Simulation summary

Crystal & Space group & Case & Method & Remark & Result & experiment \\
\hline
cubic ordered Sn$_{0.75}$Si$_{0.25}$C & No. 215 & - & DFT (PBEsol) & - & hole effective mass m$_h$* harmonically averaged over directions 0.500 m0; polycrystalline shear modulus in the Voigt-Reuss-Hill approximation 101.9 GPa; E$_{Hill}$ 250.5 GPa; stiffness matrix element C11 243.7 GPa; stiffness matrix element C12 108.9 GPa & - \\
trigonal ordered Mg$_{0.5}$Zn$_{0.5}$O & No. 156 & - & PET-MAD-S 1.6 (machine-learned potential) & - & compression modulus 132 GPa & - \\
MoReTe4 & P-6m2 & at 2 GPa & rVV10 & - & net spin moment 0.09 μB/atom & - \\
Ga2Al2B3As7 & I-4m2 & at 5 GPa & DFT (PBEsol) & - & unit-cell parameter a 3.634 Å; lattice constant c 37.53 Å; volumetric mass density 5.028 g/cm³; mean nearest-neighbor separation 2.211 Å; d$_{min}$(Al–first shell) 2.359 Å; maximum distance from Al to its first-shell neighbors 2.379 Å & - \\
cubic NaKGeF$_6$ & No. 216 & -1% biaxial strain in the (001) plane & DFT (PBEsol) & - & V/N 14.9 Å³ per atom & - \\
Mo3ReS8 & P-6m2 & at 1 GPa & PBE+D3(BJ) & - & V/N 16.8 Å³ per atom & - \\
orthorhombic CoTiGe$_2$ & No. 31 & - & AM05 & - & density of states N(E) averaged over approximately E$_F$ ± 0.2 eV 0.590 states/eV per atom & - \\
monoclinic Ti$_2$HfO$_6$ & No. 5 & - & DFT (PBEsol) & - & unit-cell parameter a 10.27 Å; length of lattice vector b 5.726 Å; lattice constant c 6.385 Å; volumetric mass density 3.275 g/cm³; mean nearest-neighbor separation 1.821 Å; conventional unit-cell parameter β 90.91 ° & - \\
orthorhombic FeMnCs$_2$S$_4$ & No. 44 & -3% biaxial strain in the (001) plane & DFT (PBE) & not the ground state & V/N 28.2 Å³ per atom & - \\
HgZnO2 & P3m1 & - & hybrid DFT (HSE06) & - & calculated band gap 0.36 eV & - \\
hexagonal BiCd$_3$PAs$_2$ & No. 187 & - & DFT (PBE) & - & formation enthalpy 0.07 eV atom⁻¹ & - \\
gamma-magnesium hydride & - & - & DFT (PBE) & - & total energy with respect to the rutile-type structure 0.540 meV per atom & - \\
2H-tungsten diselenide & - & -1.5% uniaxial strain along [0001] & PET-OMat-S+D3(BJ) (machine-learned potential) & - & E$_{strained}$ − E$_{unstrained}$ 0.912 meV per atom; stress along the uniaxial loading direction (positive for tension) -1.006 GPa & - \\
RbFe4SbO7 & P63mc & - & DFT (r2SCAN) & - & largest local spin magnetic moment μ$_{spin}$ 3.650 μ_B & - \\
BiSb3Se2Te4 & R3m & - & DFT (LDA) & doubtful: it includes the strain energy of another functional's geometry & formation enthalpy -0.21 eV atom⁻¹ & - \\
tetragonal ordered CrSe$_{0.25}$Te$_{0.75}$ & No. 99 & - & LAK & not the ground state & net spin moment 0.14 μB/atom & - \\
monoclinic Al$_3$La$_3$N$_2$O$_6$ & No. 8 & -1.2% uniaxial strain along [001] & DFT (PBEsol) & - & hole effective mass m$_h$* harmonically averaged over directions 3.490 m0; E$_{strained}$ − E$_{unstrained}$ 1.153 meV per atom; stress along the uniaxial loading direction (positive for tension) -1.949 GPa & - \\
C40 molybdenum disilicide & - & +3% biaxial strain in the (0001) plane, other dimensions held & HSEsol & - & calculated lowest direct bandgap 0.902 eV & - \\
tetragonal potassium cobalt trifluoride (KCoF$_3$) & No. 123 & +0.8% uniaxial strain along [110] & DFT (PBEsol) & - & average transverse strain -0.254 % & - \\
monoclinic Pt$_2$Fe$_5$ & No. 12 & - & DFT (PBEsol) & - & net spin moment 1.99 μB/atom & - \\
monoclinic Ni$_3$TiGeSi$_3$ & No. 6 & - & DFT (PBEsol) & - & unit-cell parameter a 5.628 Å; length of lattice vector b 2.915 Å; lattice constant c 6.331 Å; volumetric mass density 6.090 g/cm³; mean nearest-neighbor separation 2.357 Å; conventional unit-cell parameter β 91.24 ° & - \\
TiHfS$_2$Se$_2$ & - & nanosheet, +2.4% uniaxial strain along a shortest lattice vector & DFT (r2SCAN) & - & E$_{strained}$ − E$_{unstrained}$ 4.718 meV per atom; 2D uniaxial stress σ (positive in tension) 1.739 N/m & - \\
wurtzite GaP & P63mc & - & DFT (PBEsol) & - & calculated band gap 1.28 eV & GaP (P63mc): band gap 2.19 eV (nanostructure, film, 10 K, photoluminescence excitation) \\
Na2In2S3 & C2/m & +0.8% biaxial strain in the (010) plane & PBE0@PBE & - & calculated lowest direct bandgap 2.770 eV & - \\